DFT results

Crystal	Symmetry	Case	Functional	Remark	Result	lab value
SrCa2NAs	P4/mmm, tetragonal	-	GAM	-	lowest optical-branch frequency at the BZ center (negative for an imaginary mode) 56.72 1/cm	-
ZnAl4Sb4S	R3m, rhombohedral	-	WC	-	CBM effective mass 0.14 m0	-
rhenium sulfide selenide (ReSeS)	P2/m, monoclinic	-	r2SCAN+rVV10	-	E_f -0.5 eV per atom	-
V2MoRu	P4/mmm, tetragonal	-	HSE12s	-	volume 13 A^3/atom	-
Ac2YTl3Te6	C2/m, monoclinic	biaxially strained by +2% in the (010) plane	TM	-	theoretical energy gap 1.2 eV	-
Ag2GeS3	Cc	-0.5% biaxial strain in the (010) plane	HSE06	-	a 6.772 Å; cell parameter along the b axis 12.46 Å; c lattice constant 6.620 Å; density 4.743 g/cm3; average distance from each atom to its closest neighbor 2.310 Å; shortest center-to-vertex distance in the Ge coordination polyhedron 2.168 Å	unstrained Ag2GeS3 (orthorhombic, Cmc21): density = 4.82 g/cm³ (experimental)
La6Al2O	Fm-3m, cubic	-0.75% [110] uniaxial strain	MACE-MPA-0 (machine-learned potential)	-	strain energy 0.275 meV atom⁻¹; uniaxial stress (+ tensile, − compressive) -0.417 GPa	-
PdNiP	P-62m, hexagonal	-	PBEsol+SOC	-	density of electronic states g(E) within roughly 0.4 eV on either side of the Fermi level 0.547 states/eV per atom	-
ordered Hf0.5Zr0.5V5	C2/m, monoclinic	-	MS1	-	density of electronic states g(E) within roughly 0.4 eV on either side of the Fermi level 1.611 states/eV per atom	-
MgGeO3	R32	-	rigid-ion Morse (force field)	-	Voigt–Reuss–Hill shear modulus 96.62 GPa; isotropic Young's modulus in the Voigt–Reuss–Hill (VRH) scheme 249.2 GPa; stiffness matrix element C11 326.7 GPa; stiffness matrix element C12 139.2 GPa; stiffness matrix element C13 110.9 GPa; stiffness matrix element C33 401.6 GPa	-
HfPd2	I4/mmm	-	r2SCAN	-	E_f -0.8 eV per atom	-
tin sesquisulfide (Sn2S3)	R-3m, rhombohedral	-	SCAN+rVV10	-	volume 23 A^3/atom	Sn2S3 (Pnma): volume = 23.34 Å³/atom (diffraction)
YSc2Rh3Ni3In3	Imm2	-	HSE06	-	E_f -0.7 eV per atom	-
orthorhombic tin monosulfide	Pnma, orthorhombic	external pressure of 3 GPa	HSE06	-	theoretical energy gap 1.0 eV	SnS (orthorhombic layered, Pnma) at ambient pressure: band gap = 1.15 eV (80 K, optical absorption)
magnesium silicon arsenide (MgSiAs2)	Pna21, orthorhombic	-	PET-MAD-S 1.6 (machine-learned potential)	-	volume 24 A^3/atom	-
Ba2PbS3	P-3m1, trigonal	-	PET-OMat-S (machine-learned potential)	without LO-TO splitting	highest phonon wavenumber at q = 0 (without LO–TO splitting) 226 1/cm	-
Ba2LaTaSe6	R-3, rhombohedral	-	MACE-MPA-0+D3(BJ) (machine-learned potential)	-	Voigt–Reuss–Hill shear modulus 9.87 GPa; isotropic Young's modulus in the Voigt–Reuss–Hill (VRH) scheme 27.95 GPa; stiffness matrix element C11 88.56 GPa; stiffness matrix element C12 56.19 GPa; stiffness matrix element C13 40.81 GPa; stiffness matrix element C33 61.88 GPa	-
Ca3LaFe4C4	I4mm, tetragonal	ε_biax = -1.5% in the (100) plane, all other strains zero	HISS	-	theoretical energy gap 0.0 eV	-
Cs2WO2S2	C2/c, monoclinic	biaxially strained by -2.25% in the (001) plane	DD-RSH-CAM+SOC	-	theoretical minimum vertical band gap 5.153 eV	-
Co5Al4Si	P4/mmm, tetragonal	-	MACE-MPA-0 (machine-learned potential)	-	lowest optical-branch frequency at the BZ center (negative for an imaginary mode) 101.2 1/cm	-
yttrium niobate (YNbO4)	P2/c, monoclinic	external pressure of 5 GPa	r2SCAN	-	lowest optical-branch frequency at the BZ center (negative for an imaginary mode) 146.4 1/cm; average ε_∞ 4.593; static refractive index n(0) averaged over directions 2.143	-
CdSnS2	C2/m	-	r2SCAN+SOC	-	volume 22 A^3/atom	-
ordered Mg1.5Zn0.5Ag	Cmmm, orthorhombic	-	PBEsol	-	density of electronic states g(E) within roughly 0.2 eV on either side of the Fermi level 0.277 states/eV per atom; Drude plasma energy ħω_p averaged over directions 7.726 eV; bulk resistivity × MFP, directional mean 10.24 10⁻¹⁶ Ω m²	-
LaGeNO2	Imma	-	optB88-vdW	-	theoretical minimum vertical band gap 0.987 eV	-
dititanium carbide (Ti2C)	Cmcm, orthorhombic	lattice fixed to that of Ti2O	vdW-DF-cx	-	density of electronic states g(E) within roughly 0.2 eV on either side of the Fermi level 0.606 states/eV per atom	-
ordered MgHf0.5Ti0.5N2	P2/m, monoclinic	-	B3PW91	-	theoretical minimum vertical band gap 1.975 eV	-
Sr2CuI6	C2/m	-	r2SCAN+rVV10	-	density 5.185 g/cm3; average distance from each atom to its closest neighbor 2.987 Å; a 13.83 Å; cell parameter along the b axis 4.533 Å; c lattice constant 10.23 Å; cell angle beta (conventional cell) 93.20 deg	-
MnPtF6	R-3, rhombohedral	+1% [11-20] uniaxial strain	HSE06	-	c lattice constant 13.94 Å; density 5.253 g/cm3; average distance from each atom to its closest neighbor 1.955 Å; shortest center-to-vertex distance in the Pt coordination polyhedron 1.934 Å; longest Pt bond length in the first coordination shell 1.934 Å	unstrained MnPtF6 (LiSbF6 type, R-3): density = 5.64 g/cm³ (powder); unstrained MnPtF6 (R-3): a = 5.09, c = 14.23 Å
Ca2Zn3Se4Te	Imm2, orthorhombic	-	r2SCAN	without LO-TO splitting	highest phonon wavenumber at q = 0 (without LO–TO splitting) 275 1/cm	-
La5YO9	P31m, trigonal	-	r2SCAN0	-	volume 16 A^3/atom	-
ordered TaAs0.5P0.5	Pmc21, orthorhombic	-	AM05	-	E_f -0.7 eV per atom	-
wurtzite zinc oxide	P63mc, hexagonal	ε_biax = -2.25% in the (10-10) plane, all other strains zero	AM05	-	strain energy 12.82 meV atom⁻¹; average in-plane stress (σ_xx + σ_yy)/2 (tensile > 0) -7.628 GPa	-